Computed values

crystal & symmetry & case & experimental value & theory & result \\
\hline
Ga₈PbO₁₂F₄ & C2/m & - & - & G0W0 from r2SCAN (with r2SCAN's spin-orbit coupling added) & computed lowest direct energy gap at the G0W0 level including spin–orbit interaction 3.74 eV; computed energy of the minimum direct gap above Eg in G₀W₀ with SO coupling 0.04 eV \\
SnV2I6 & P-31m & (2-1-12) surface & - & r2SCAN+rVV10 & surface energy σ 0.31 J/m2 \\
TlNd4Te3 & I4/mmm & - & - & r2SCAN+rVV10 & atomic volume 31.9 Å³ per atom \\
double perovskite tricalcium tungstate & - & - & volume 12.91 Å³/atom (diffraction) & first-order quasi-harmonic phonons in HSE06 (with r2SCAN's k-mesh correction) & V(300 K) from first-order QHA with HSE06 13.02 Å³ per atom; proportion of the positive thermal expansion contribution cancelled by negative-Grüneisen phonons at 300 K in HSE06 0.00 % \\
Co₂Fe & P4/mmm & - & - & r²SCAN & largest atom-resolved magnetic moment 3.02 Bohr magnetons; spontaneous magnetization 2.29 T; abs((N_↑ − N_↓)/(N_↑ + N_↓)) at EF 63 %; ferromagnetic stabilization energy relative to the lowest competing magnetic order 278 meV per magnetic atom \\
MoSmN₃ & R3c & (112̄0) surface & - & r²SCAN & surface energy σ 1.27 J/m2 \\
Mo₃Ba₄O₁₀ & I4/mmm & - & - & r2SCAN+U & largest atom-resolved magnetic moment 1.06 Bohr magnetons; spontaneous magnetization 0.00 T; ferromagnetic stabilization energy relative to the lowest competing magnetic order -142 meV per magnetic atom \\
AcCuSb2 & I4/mmm & - & - & GGA-PBEsol & K0 70 GPa \\
Cu₄S₃ & P6₃/m & (112̄0) surface & - & GGA-PBEsol & work function Φ 5.67 eV \\
neodymium iridate & P2₁ & neutral O vacancy, O-rich & - & r²SCAN & formation enthalpy 2.69 eV \\
Co₃FeMn₄ & Immm & (010) surface & - & r²SCAN & work function Φ 4.47 eV \\
NbCs₄AsS₃ & P1 & - & - & HSE06+D3 & atomic volume 34.8 Å³ per atom \\
RbMg6AlGe3O13(OH)F & P-1 & - & - & r²SCAN & Wulff-averaged surface energy 0.62 J/m2; surface area fraction of the dominant form on the equilibrium crystal shape 70 %; ECS flatness 4.29; elongation of the equilibrium crystal shape 1.05; Wulff crystal sphericity 0.64; E_f of a 5 nm nanoparticle -2.481 eV atom⁻¹ \\
KCs₃Ge₁₁Si₁₂ & Pm3̄n & - & - & r2SCAN+rVV10 & crystallographic density Dx 4.38 g cm⁻³; E_coh per atom 3.95 eV atom⁻¹; density of states at the Fermi level 0.352 per eV per atom \\
Ti3W3Be4Si2 & Amm2 & (013) surface & - & r²SCAN & surface energy σ 3.02 J/m2 \\
Sc2ZrGe5Se & Pmmn & - & - & a learned potential, on a structure that the potential relaxed and DFT didn't & mean atomic volume of the structure optimised with a machine-learned potential and not with DFT 18.31 Å³ per atom; ΔEf with both energy and relaxation from an ML potential instead of DFT -0.772 eV atom⁻¹; MLP-predicted formation energy with respect to competing phases for a structure relaxed by the MLP only, without DFT 63 meV atom⁻¹ \\